DFT results

Within vdW-DF-C09, LiFeNbO4 [Imma] (+4.5% shear strain between [100] and [010]) is found to have a largest spin moment on one atom of 3.580 μB. Within PBE+U, Li2CoGaF7 [Imma] is found to have a largest spin moment on one atom of 2.790 μB. Within DFT (r2SCAN), Ce$_2$LuO$_6$Y [Pm, no. 6] is found to have a largest spin moment on one atom of 0.959 μB. Within PBE+U, CaNiO$_4$Tl [P2$_1$2$_1$2$_1$, no. 19] is found to have a largest spin moment on one atom of 2.050 μB. Within DFT-PBE, As$_6$CoGe$_6$Ni [P2$_1$, no. 4] is found to have a largest spin moment on one atom of 0.000 μB. Within AM05, Li$_2$MnO$_8$V$_3$ [P6$_3$mc, no. 186] is found to have a largest spin moment on one atom of 3.606 μB. Within DFT-PBEsol, CrN$_5$NbW$_3$ [P3m1, no. 156] (-1.5% biaxial strain in the (0001) plane, other dimensions held) (remark: doubtful) is found to have a largest spin moment on one atom of 0.334 μB. Experimentally, KFeF3 (Pm-3m) has an ordered moment of 4.42 μB (for Fe). KFeF3 [Pm-3m] was studied in DFT (r2SCAN) (remark: not the ground state), where its largest spin moment on one atom equals 3.424 μB. As measured, BiFeO3 (R3c) at ambient pressure has an ordered moment of 3.75 μB (for Fe). rhombohedral BiFeO3 [R3c] (at 2.5 GPa) was studied in mBJ, where its largest spin moment on one atom equals 4.005 μB. Within DFT (r2SCAN), monoclinic MnS$_4$Sb$_2$ [C2/m, no. 12] (+1.5% biaxial strain in the (001) plane, other dimensions held) is found to have a largest spin moment on one atom of 4.410 μB. Within hybrid DFT (HSE06), Ba$_2$O$_6$SbV [P4/mmm, no. 123] is found to have a largest spin moment on one atom of 1.409 μB. Within DFT (r2SCAN), F$_{18}$Mn$_2$Ni$_5$Sr$_2$ [P$\bar{1}$, no. 2] is found to have a largest spin moment on one atom of 4.610 μB. A two-dimensional (2D) nanosheet of FeI$_2$ (iron(II) iodide) was studied in hybrid DFT (HSE06), where its largest spin moment on one atom equals 3.580 μB. Hf$_2$NbO$_8$V [Cmm2, no. 35] (-3% uniaxial strain along [100], other dimensions held) was studied in DFT-PBEsol, where its largest spin moment on one atom equals 1.655 μB, its energy relative to the unstrained cell equals 17.34 meV/atom and its uniaxial stress, positive in tension equals -15.91 GPa. Within DFT (r2SCAN), Mn$_4$O$_8$V [C2/m, no. 12] is found to have a largest spin moment on one atom of 4.450 μB. GdKO$_3$Pd [C2/m, no. 12] was studied in PBE+U, where its largest spin moment on one atom equals 6.840 μB.